Q: What does DFT (r2SCAN) give for primitive tetragonal DyRh4B4?
A: The formation energy is -0.65 eV per atom.

Task: estimate the DFT (r2SCAN) result for TbThAl6 (P-6m2, No. 187).
Answer: formation energy -0.46 eV per atom

Q: What does DFT (r2SCAN) give for InHf2SbO8 (Pc, No. 7)?
A: The formation energy is -2.73 eV per atom.

Q: What does r2SCAN+rVV10 give for Cs2PdI4 (P4/mmm, No. 123)?
A: The formation energy is -1.11 eV per atom.

Task: estimate the DFT (r2SCAN) result for Tb2Ir3Si5 (Ibam).
Answer: formation energy -1.06 eV per atom

Task: estimate the rev-vdW-DF2 result for CdI2-type magnesium iodide.
Answer: formation energy -1.09 eV per atom
Experiment gives it a formation enthalpy of -360.1 kJ/mol (298 K).

Q: What does DFT (r2SCAN) give for potassium tetrafluoroborate (P21/m, No. 11)?
A: The formation energy is -3.24 eV per atom.
As measured, KBF4 (Pnma) has a formation enthalpy of -1882 kJ/mol (298.15 K, National Bureau of Standards critical evaluation of thermochemical measurements).

Q: What does DFT (PBE) give for BaCaSi2 (Pmmn, No. 59)?
A: The formation energy is -0.48 eV per atom.